{"compound": "HfO2", "space_group": "C2/m", "expt.": "HfO2 (P21/c): volume = 11.53 Å³/atom (diffraction)", "method": "HSE06 hybrid DFT", "mean atomic volume [Å³ per atom]": 14.3}
{"compound": "MgCdZnO3", "space_group": "C2/m", "system": "neutral zinc-on-cadmium antisite, 36-atom supercell, elemental reference states", "method": "vdW-DF3-opt1", "remark": "doubtful: it includes the strain energy of another functional's geometry", "formation energy [eV]": -0.70}